Computed values

Compound & Symmetry & Case & Theory & Remark & Result & measured \\
\hline
orthorhombic NbScY$_2$ & Pmm2 & - & LAK & doubtful: it includes the strain energy of another functional's geometry & E$_{form}$ 0.37 eV atom⁻¹ & - \\
RuNiCo & P3m1 & - & DFT-PBEsol & doubtful & E$_{form}$ 0.16 eV atom⁻¹ & - \\
monoclinic In$_2$GeSiO$_7$ & Cm & +2% uniaxial strain along [010], other dimensions held & DFT-PBEsol & - & ΔE vs. the undeformed cell 2.545 meV/atom; uniaxial tensile stress (negative in compression) 3.710 GPa & - \\
cubic FeBaO$_3$ & Pm$\bar{3}$m & spins ferromagnetic & DFT-HSE06 & - & magnetization M 0.80 μ_B/atom & FeBaO3 (cubic perovskite, Pm-3m): saturation moment per atom 0.7 μB (powder, in a saturating field, magnetisation) \\
cubic AuLi$_2$Sb & F$\bar{4}$3m & - & r²SCAN+D4 & - & volume 17.3 A^3/atom & volume 16.71 Å³/atom (diffraction) \\
rhombohedral Zr$_2$Si$_3$CGe$_4$ & R3m & - & PET-MAD-S 1.6 (machine-learned potential) & - & lowest optical-branch frequency at the BZ center (negative for an imaginary mode) -41.65 cm^-1 & - \\
YTe3 & Cmcm & - & PBE+D3(BJ) & - & volume 28.8 A^3/atom & - \\
trigonal Zr$_2$HfN$_3$ & P$\bar{3}$m1 & +1.2% uniaxial strain along [11-20] & PET-OMAD-S (machine-learned potential) & - & ΔE vs. the undeformed cell 1.543 meV/atom; uniaxial tensile stress (negative in compression) 3.529 GPa & - \\
tetragonal InScN$_2$ & P4/mmm & - & DFT-r2SCAN & - & E$_{form}$ -1.00 eV atom⁻¹ & - \\
triclinic Si$_9$Ge$_3$N$_{16}$ & P1 & -1.5% biaxial strain in the (100) plane, other dimensions held & DFT-PBE & without LO-TO splitting & top zone-centre optical mode 1026 cm^-1 & - \\
trigonal Al$_2$Ga$_3$InAs$_6$ & P3m1 & +1% biaxial strain in the (11-20) plane & GFN1-xTB (tight binding) & - & volume 23.7 A^3/atom & - \\
monoclinic AlSc$_5$N$_6$ & C2/m & - & SevenNet-0+D3(BJ) (machine-learned potential) & - & volume 10.7 A^3/atom & - \\
GaInO3 & R3m & - & HSE06@PBE & - & theoretical energy gap 1.84 eV & GaInO3 (β-Ga2O3 type, C2/m): band gap 3.3 eV (approximate) \\
orthorhombic AlGaScN$_3$ & Imm2 & - & DFT-PBEsol & - & theoretical energy gap 1.59 eV & - \\
TiSe2 & - & sheet & rev-vdW-DF2 & doubtful: it includes the strain energy of another functional's geometry & E$_{form}$ -1.05 eV atom⁻¹ & - \\
tetragonal As & P4/mmm & - & r²SCAN+D3(BJ) & - & electronic DOS in a window of about ±0.4 eV centered on the Fermi energy 0.341 states/eV per atom; total energy with respect to the Pm$\bar{3}$m structure -1.96 meV/atom & - \\
KNaTe & Pnma & - & HSE06@PBE & - & theoretical energy gap 2.85 eV & - \\
AuSn & P3m1 & - & DFT-PBE & - & volume 25.2 A^3/atom & AuSn (P63/mmc): volume 22.35 Å³/atom (diffraction) \\
orthorhombic Al$_2$InN$_3$ & Cmc2$_1$ & - & DFT-PBE & without LO-TO splitting & top zone-centre optical mode 697 cm^-1 & - \\
monoclinic GaInAu$_2$O$_4$ & C2/m & -3% uniaxial strain along [001] & DFT-r2SCAN & - & volume 13.2 A^3/atom & - \\
InBCO & - & nanosheet & DFT-PBEsol & - & directionally averaged hole effective mass (harmonic mean) 0.377 m0 & - \\
wurtzite ZnO & P63mc & -1.6% biaxial strain in the (0001) plane & SevenNet-l3i5+D3(BJ) (machine-learned potential) & - & ΔE vs. the undeformed cell 4.028 meV/atom; mean in-plane stress σ$_∥$ (positive = tensile) -3.354 GPa & - \\
rhombohedral SnAu$_5$ & R32 & - & DFT-PBE & - & electronic DOS in a window of about ±0.2 eV centered on the Fermi energy 0.269 states/eV per atom & - \\
hexagonal WN & P6$_3$/mmc & - & PET-OMAD-S (machine-learned potential) & without LO-TO splitting & top zone-centre optical mode 609 cm^-1 & - \\